## BSi2As in I-42d, +1% biaxial strain in the (100) plane, other dimensions held
HSE06 hybrid DFT results
calculated Eg: 0.63 eV

## Y4AsP2Se in P2/m, -1.5% biaxial strain in the (001) plane
HSE06 hybrid DFT results
calculated Eg: 0.00 eV

## Si₂Zr in P6/mmm
r2SCAN meta-GGA results
basal-plane ρλ: 8.174 10⁻¹⁶ Ω m²
ρλ product along [001]: 8.232 10⁻¹⁶ Ω m²
relative total energy (Cmcm phase taken as zero): 364.6 meV/atom

## Na3BaCa2P2Sb in Amm2
r2SCAN meta-GGA results
calculated Eg: 1.18 eV

## Cs2Rb2NaAg3S4 in Fmm2
r2SCAN+D3(BJ)-ATM results
effective mass of electrons: 0.26 mₑ

## cubic O₃Re in Pm3̄m, +1% uniaxial strain parallel to [111]
DFT (PBEsol) results
basal-plane ρλ: 13.15 10⁻¹⁶ Ω m²
ρλ product along [001]: 12.80 10⁻¹⁶ Ω m²
total energy per atom referenced to zero strain: 0.802 meV/atom
axial stress under uniaxial loading (tensile positive): 1.956 GPa

## orthorhombic Se₂Si, pressurized to 0.5 GPa
r2SCAN+D3(BJ) results
remark: without LO-TO splitting
maximum zone-center phonon frequency (no LO-TO splitting): 509 cm-1
experimental value: Se2Si (bulk chain structure of edge-sharing tetrahedra, Ibam) at ambient pressure: highest zone-centre phonon 515 cm⁻¹ (Raman)

## CrMoPd₈ in P4/m
r2SCAN meta-GGA results
remark: not the ground state
lowest ω_opt(Γ) (< 0 if imaginary): 104.2 cm-1

## Ca₂Pd in I4/mmm
TM results
ΔEf: -0.36 eV/atom

## MgNi₄Zr in F4̄3m
PET-OMat-S (machine-learned potential) results
K0: 150 GPa

## Sc₂Zn₆Zr in P6/mmm
MACE-MPA-0 (machine-learned potential) results
K0: 78 GPa

## BrCl₃Cs₂I₂Sn in Fmm2, (100) biaxial strain, ε = +2%
DFT (PBEsol) results
total energy per atom referenced to zero strain: 1.086 meV/atom
avg. in-plane stress (+ = tension): 0.232 GPa

## AsCa₂Mg₂PSb₂Sr₂ in Cm
HISS results
directionally averaged hole effective mass (harmonic mean): 0.353 mₑ
mixing enthalpy with respect to Cm Sr₂Ca₂Mg₂AsP₃ and Cm Sr₂Ca₂Mg₂Sb₃As: 23.02 meV/atom

## Ag₄S₅Se₃Si₂Zn₂ in P1
PET-OMat-S+D3(BJ) (machine-learned potential) results
shear sound speed (polycrystalline): 1.916 km s⁻¹
Debye temperature ΘD from the average sound velocity: 230.9 K

## CdPt₃ in Cmmm
DFT (PBEsol) results
dimensionless electron–phonon coupling λel-ph: 0.267
average distance an electron travels between collisions at 300 K: 10.37 nm

## Ba₃Ca₄Sn₄Sr in Pm
HSE06 hybrid DFT results
crystallographic density Dx: 4.176 g/cc
⟨dNN⟩: 3.359 angstrom
cell parameter a: 8.789 angstrom
lattice parameter b: 5.280 angstrom
length of lattice vector c: 9.725 angstrom
cell angle beta (conventional cell): 90.22 °

## MnO₄Pd in P1̄
r2SCANh results
magnetic moment: 0.00 μ_B/atom

## Fe5Ni in P4/mmm, +3% uniaxial strain along [001]
DFT (PBEsol) results
remark: not the ground state
magnetic moment: 2.04 μ_B/atom

## BiOSbSe₂ in Cmc2₁
vdW-DF2 results
remark: doubtful: it relaxed to a cell whose proportions differ from the given one's by over 8%
directionally averaged hole effective mass (harmonic mean): 0.653 mₑ
mixing enthalpy with respect to Cmc21 Bi₂OSe₂ and Cmc21 Sb₂OSe₂: 33.57 meV/atom

## ordered Ga₀.₂Al₀.₈P in I4̄, (001) biaxial strain, ε = +1.6%
r2SCAN meta-GGA results
out-of-plane strain ε⊥ for the (001) orientation: -1.549 %

## K₂O₄Te in I4̄2m
r2SCAN meta-GGA results
calculated Eg: 3.72 eV

## K2Ca2I5Br in Amm2
PET-OMat-S+D3(BJ) (machine-learned potential) results
K0: 18 GPa

## CdLaY in Cmcm
DFT (PBEsol) results
ΔEf: -0.22 eV/atom

## CuFr₅O₂Te in P4/mmm
HSE06 hybrid DFT results
lowest ω_opt(Γ) (< 0 if imaginary): 24.88 cm-1

## SnGe6Si in P3m1, at 1 GPa
PET-MAD-S 1.6 (machine-learned potential) results
mean atomic volume: 23.7 Å3/atom

## Ag₃Cu₆Rh in Pm
PET-OMat-S (machine-learned potential) results
mean atomic volume: 14.0 Å3/atom

## AgF in P6₃/mmc, (0001) biaxial strain, ε = +1.2%
r2SCAN meta-GGA results
remark: without LO-TO splitting
maximum zone-center phonon frequency (no LO-TO splitting): 337 cm-1

## NiAs-type ScTe in P6₃/mmc, +3% uniaxial strain parallel to [112̄0]
DFT (PBEsol) results
remark: doubtful
⟨vF⟩: 2.964 10⁵ m/s

## ScPt3Al2 in P4/mmm
vdW-DF-C09 results
density of states within about 0.2 eV of the Fermi energy: 0.417 states/eV per atom

## GaW₃ in Pm3̄n
HSE12 results
calculated Eg: 0.00 eV

## SnTe in R3̄m, (0001) biaxial strain, ε = +0.75%
optB88-vdW results
mean atomic volume: 36.4 Å3/atom
experimental value: unstrained SnTe (Fm-3m): volume 31.55 Å³/atom (diffraction)

## Ga₄GeSe₂Si in I4̄
DFT (PBEsol) results
mean atomic volume: 23.3 Å3/atom